PBEsol predicts that AgAu4In [P-6m2] has a ΔEf of -0.1 eV per atom.
PBE predicts that Ag3Sb [Pmm2] has a cell volume per atom of 20 Å3/atom. Experiment gives it a volume of 18.69 Å³/atom (diffraction).
PBE0 gives ordered Ba0.5Sr0.25Ca0.25TiO3 [I4/mmm] a calculated E_gap of 4.1 eV.
HSE06 predicts that PbZrS3 [Pnma] has a calculated E_gap of 2.1 eV.
LAK predicts that SnSb [P-6m2] has a density of states within about 0.2 eV of the Fermi energy of 0.545 states/eV per atom.
PBEsol predicts that a sheet of ZrNBr (isotropic in-plane strain of +2%) has a conduction band minimum below the vacuum level of 4.9 eV.
PBEsol gives AlN ((0001) in-plane biaxial strain of +3.6%) a strain energy of 34.62 meV atom⁻¹ and a ⟨σ∥⟩ (tension positive) of 13.84 GPa.
PBEsol predicts that Cu2AsCl [P3m1] ((0001) biaxial strain, ε∥ = +2%, ε⊥ = 0) has a density of states within about 0.2 eV of the Fermi energy of 0.407 states/eV per atom, an avg. Fermi velocity vF of 4.648 10⁵ m/s, a strain energy of 5.339 meV atom⁻¹ and a ⟨σ∥⟩ (tension positive) of 2.686 GPa.
PBE gives HfSnO4 [Cmmm] ((001) in-plane biaxial strain of +1%) a minimum optical phonon frequency ω_min at the Γ point (imaginary modes negative) of 117.8 cm-1 and a mean high-frequency relative permittivity of 4.545.
rev-vdW-DF2 predicts that VSnSe2S2 [P3m1] has a ΔEf of -0.6 eV per atom.
WC gives Zr3Mo2N5 [R-3m] (under 4 GPa pressure) a density of states within about 0.2 eV of the Fermi energy of 0.483 states/eV per atom.
PBE+D3 predicts that Hg5S2Se2Te [R3m] (remark: doubtful: it includes the strain energy of another functional's geometry) has a ΔEf of -0.1 eV per atom.
HSE06@PBE predicts that KNbO2S [P4mm] (+3% biaxial strain in the (001) plane) has a calculated E_gap of 3.3 eV.
LDA predicts that ZrSnHf2Si2O12 [C2] (-3% uniaxial strain along [010], other dimensions held) has a strain energy of 5.900 meV atom⁻¹ and a uniaxial stress (+ tensile, − compressive) of -2.744 GPa.
PBE gives RuCuAl4 [P4/nmm] a cell parameter a of 4.135 angstrom, a lattice parameter c of 11.64 angstrom, a mass per unit volume of 4.550 g/cm3, a mean nearest-neighbour (NN) spacing of 2.521 angstrom, a shortest Cu–neighbor distance in the first coordination shell of 2.506 angstrom and a first-shell Cu bond distance (max.) of 2.549 angstrom.
optB88-vdW gives Pb2ZnF6 [I4/mmm] (under 5 GPa pressure) a calculated E_gap of 4.2 eV.